First-principles data

Within PBE, hexagonal InNi₂ (space group P6₃/mmc) is found to have a lattice constant a of 4.320 Å, a lattice constant c of 5.257 Å, a density of 9.077 g/cm³ and a mean distance to the nearest neighbour of 2.539 Å. Measurements on it find a = 4.2 Å (NiAs type). Within PBEsol, NTi ((111)-plane biaxial strain: +0.8%) is found to have a lattice constant a of 4.221 Å, a density of 5.466 g/cm³, a mean distance to the nearest neighbour of 2.110 Å, a shortest distance from Ti to its first shell of neighbours of 2.110 Å, a longest distance from Ti to its first shell of neighbours of 2.110 Å and a strain normal to the (111) plane of -0.558 %. When unstrained NTi (Fm-3m) is measured, a = 4.23 Å. When unstrained NTi (cubic, Fm3m, Fm-3m) is measured, the density is 5.388 g/cm³ (theoretical (X-ray) density). Within PBEsol, trigonal AlGa₂In₃N₆ (space group P3m1) is found to have a lattice constant a of 3.334 Å, a lattice constant c of 16.52 Å, a density of 6.214 g/cm³, a mean distance to the nearest neighbour of 2.003 Å, a shortest distance from N to its first shell of neighbours of 1.883 Å and a longest distance from N to its first shell of neighbours of 2.169 Å. Within PBEsol, Si2GeO6 (space group C222) (+1.6% biaxial strain in the (001) plane) is found to have a lattice constant a of 5.225 Å, a lattice constant b of 9.192 Å, a lattice constant c of 5.554 Å, a density of 2.799 g/cm³, a mean distance to the nearest neighbour of 1.634 Å and a shortest distance from Ge to its first shell of neighbours of 1.735 Å. rhombohedral B₃Cr₁₇Nd₂ (space group R3̄m) was studied in PBE, where its lattice constant a equals 8.918 Å and its lattice constant c equals 12.61 Å. Within PBEsol, greenockite (CdS) (uniaxial [112̄0] strain of +2%) is found to have a lattice constant a of 4.120 Å, a lattice constant c of 6.687 Å, a density of 4.810 g/cm³, a mean distance to the nearest neighbour of 2.527 Å, a shortest distance from S to its first shell of neighbours of 2.527 Å and a longest distance from S to its first shell of neighbours of 2.533 Å. When unstrained CdS (greenockite, P63mc) is measured, the density is 4.9 g/cm³ (298 K). When unstrained CdS (wurtzite, P63mc) is measured, a = 4.135, c = 6.749 Å (from (10-10) surface unit mesh, LEED intensity analysis). Within PBEsol, Ga2Al2GeO8 (space group C2/m) is found to have a lattice constant a of 11.93 Å, a lattice constant b of 2.955 Å, a lattice constant c of 9.296 Å, a density of 4.873 g/cm³, a mean distance to the nearest neighbour of 1.847 Å and a β of the conventional cell of 124.9 °. Within r2SCAN, Au4NCl (space group I-4m2) (at 4 GPa) is found to have a lattice constant a of 7.007 Å, a lattice constant c of 4.374 Å, a density of 12.95 g/cm³, a mean distance to the nearest neighbour of 2.193 Å, a shortest distance from Cl to its first shell of neighbours of 2.715 Å and a longest distance from Cl to its first shell of neighbours of 2.715 Å. Within r2SCAN, orthorhombic O₄TiW (space group Pmn2₁) is found to have a lattice constant a of 2.855 Å, a lattice constant b of 9.551 Å, a lattice constant c of 4.778 Å, a density of 7.537 g/cm³, a mean distance to the nearest neighbour of 1.943 Å and a shortest distance from O to its first shell of neighbours of 1.897 Å. monoclinic MoSSe (space group Cm) was studied in PBE+D3(BJ), where its lattice constant a equals 25.49 Å, its lattice constant b equals 3.212 Å, its lattice constant c equals 5.559 Å, its density equals 6.189 g/cm³, its mean distance to the nearest neighbour equals 2.441 Å and its β of the conventional cell equals 102.5 °. Within PBE, 18R-SZn ((0001)-plane biaxial strain: +1.5%) is found to have a lattice constant a of 3.907 Å, a lattice constant c of 56.16 Å, a density of 3.923 g/cm³, a mean distance to the nearest neighbour of 2.363 Å, a shortest distance from S to its first shell of neighbours of 2.361 Å and a longest distance from S to its first shell of neighbours of 2.381 Å. Experimentally, unstrained SZn (21R, R3m) has a = 3.82, c = 65.52 Å (hexagonal axes). Experimentally, unstrained SZn (wurtzite 2H, P63mc) has a density of 4.084 g/cm³ (X-ray density). trigonal Nb₄SSe₇ (space group P3m1) ((0001)-plane biaxial strain: -3%) was studied in PBE+D3(BJ), where its lattice constant a equals 3.301 Å, its lattice constant c equals 24.62 Å, its density equals 6.836 g/cm³, its mean distance to the nearest neighbour equals 2.550 Å, its shortest distance from Nb to its first shell of neighbours equals 2.449 Å and its longest distance from Nb to its first shell of neighbours equals 2.579 Å. trigonal C₂SiW (space group P3m1) ((0001)-plane biaxial strain: +1%) was studied in PBEsol, where its lattice constant a equals 3.123 Å, its lattice constant c equals 11.03 Å, its density equals 8.414 g/cm³, its mean distance to the nearest neighbour equals 1.942 Å, its shortest distance from W to its first shell of neighbours equals 2.000 Å and its longest distance from W to its first shell of neighbours equals 2.100 Å. trigonal Co₂Li₃Na₁₁O₉ (space group P3) was studied in PBE+U, where its lattice constant a equals 6.593 Å and its lattice constant c equals 8.939 Å. rhombohedral GeMgN₂ (space group R3m) was studied in PBEsol, where its lattice constant a equals 3.200 Å, its lattice constant c equals 16.20 Å, its density equals 4.334 g/cm³, its mean distance to the nearest neighbour equals 1.876 Å, its shortest distance from Mg to its first shell of neighbours equals 1.992 Å and its longest distance from Mg to its first shell of neighbours equals 2.142 Å. In experiments on GeMgN2 (Pna21), the density is 4.41 g/cm³ (X-ray density, X-ray powder diffraction). 3R-CuO₂Sc (pressure: 1.5 GPa) was studied in r2SCAN, where its lattice constant a equals 3.209 Å, its lattice constant c equals 17.07 Å, its density equals 4.595 g/cm³ and its mean distance to the nearest neighbour equals 1.897 Å. In the lab, CuO2Sc (3-layer polytype, R-3m) at ambient pressure shows a = 3.223, c = 17.071 Å (powder X-ray diffraction).